Benchmark for Yb4Ge3O9F6 (Cmcm)

Volume
- experiment: 12.70 Å³/atom (diffraction)
- calculated, r2SCAN: 12.55 Å³/atom